Q: What does DFT (LDA) give for VAsO5 in P-1 (+2% biaxial strain in the (001) plane) (remark: doubtful)?
A: The hole mass (harmonic mean over directions) is 7.468 m_e.

Task: estimate the DFT (r2SCAN) result for hafnium silicate (HfSiO$_4$) in Cmmm (under 3 GPa).
Answer: hole mass (harmonic mean over directions) 1.640 m_e

Q: What does PBE+D3(BJ) give for GaBNP in P$\bar{6}$m2?
A: The hole mass (harmonic mean over directions) is 0.242 m_e.

Task: estimate the DFT (PBEsol) result for BST50 (BaSrTi$_2$O$_6$) in P4mm (-1.5% isotropic strain within the (001) plane) (remark: doubtful).
Answer: hole mass (harmonic mean over directions) 1.214 m_e

Q: What does rev-vdW-DF2 give for W$_4$S$_3$Se$_5$ in P3m1 (-2% isotropic strain within the (0001) plane)?
A: The hole mass (harmonic mean over directions) is 1.088 m_e, the energy relative to the unstrained cell is 13.00 meV/atom and the mean in-plane stress, positive in tension is -5.389 GPa.

Task: estimate the DFT (r2SCAN) result for In$_2$GaAlP$_4$ in P$\bar{4}$m2 (+1% isotropic strain within the (001) plane).
Answer: hole mass (harmonic mean over directions) 0.243 m_e, energy relative to the unstrained cell 1.553 meV/atom and mean in-plane stress, positive in tension 1.110 GPa

Q: What does DFT (PBEsol) give for InAlO$_3$ in C2/m (remark: doubtful)?
A: The hole mass (harmonic mean over directions) is 0.859 m_e.

Q: What does DFT (r2SCAN) give for AlB2N3 in Cmc21 (remark: doubtful)?
A: The hole mass (harmonic mean over directions) is 1.020 m_e.

Task: estimate the GLLB-SC result for K$_3$InF$_6$ in Fm$\bar{3}$m.
Answer: hole mass (harmonic mean over directions) 1.581 m_e

Task: estimate the rev-vdW-DF2 result for WMo$_3$S$_3$Se$_5$ in P3m1 (+0.8% isotropic strain within the (0001) plane) (remark: doubtful: the gap is so narrow that the bands may be inverted).
Answer: hole mass (harmonic mean over directions) 0.877 m_e

Task: estimate the MS2 result for Ca$_2$SnGeF$_8$ in P4mm (constrained to the Sr$_2$SnGeF$_8$ lattice).
Answer: hole mass (harmonic mean over directions) 3.662 m_e

Q: What does DFT (PBEsol) give for Mg2Pb3S4Se in Imm2?
A: The hole mass (harmonic mean over directions) is 0.383 m_e.

Task: estimate the DFT (PBEsol) result for NaAgB$_2$H$_8$ in P3m1 (remark: doubtful).
Answer: hole mass (harmonic mean over directions) 0.733 m_e

Task: estimate the optB88-vdW result for SrMg$_2$SnH$_8$ in P$\bar{3}$m1.
Answer: hole mass (harmonic mean over directions) 0.707 m_e

Task: estimate the DFT (LDA) result for ZnZrI$_6$ in R3 (shear strain of +3% between the [11$\bar{2}$0] and [1$\bar{1}$00] directions).
Answer: hole mass (harmonic mean over directions) 0.544 m_e, energy relative to the unstrained cell 1.129 meV/atom and shear stress 0.355 GPa

Task: estimate the AM05 result for titanium orthosilicate (TiSiO$_4$) in P2 (remark: doubtful).
Answer: hole mass (harmonic mean over directions) 2.036 m_e

Task: estimate the DFT (PBEsol) result for WMoO$_6$ in Cmm2 (remark: doubtful).
Answer: hole mass (harmonic mean over directions) 1.674 m_e

Q: What does DFT (LDA) give for diopside (calcium magnesium metasilicate) (-2% isotropic strain within the (001) plane)?
A: The hole mass (harmonic mean over directions) is 3.122 m_e, the energy relative to the unstrained cell is 7.657 meV/atom and the mean in-plane stress, positive in tension is -5.595 GPa.

Q: What does DFT (PBEsol) give for hexagonal La2O3 in P-3m1 (remark: doubtful)?
A: The hole mass (harmonic mean over directions) is 1.871 m_e.

As measured, unstrained ZnS (P63mc) has a hole mass of 0.49 m_e (in the basal plane, top).
Q: What does DFT (PBE) give for wurtzite zinc sulphide in P6$_3$mc (uniaxial ε_[1$\bar{1}$00] = +3%, ε$_⊥$ = 0)?
A: The hole mass (harmonic mean over directions) is 0.455 m_e, the energy relative to the unstrained cell is 5.771 meV/atom and the uniaxial stress, positive in tension is 3.266 GPa.

Task: estimate the mBJ result for AuNaTe4 in P2/c.
Answer: hole mass (harmonic mean over directions) 0.668 m_e

Task: estimate the DFT (r2SCAN) result for Ga4Al4P3As5 in Pm (+1.6% uniaxial strain along [010]).
Answer: hole mass (harmonic mean over directions) 0.276 m_e

Q: What does DFT (LDA) give for PbMgS$_2$ in R3m (under 6 GPa) (remark: doubtful)?
A: The hole mass (harmonic mean over directions) is 0.641 m_e.

Task: estimate the r²SCAN+D3(BJ) result for Sn$_5$ZnO$_6$ in Pmm2 (+2% [010] uniaxial strain).
Answer: hole mass (harmonic mean over directions) 0.826 m_e, energy relative to the unstrained cell 0.606 meV/atom and uniaxial stress, positive in tension 0.609 GPa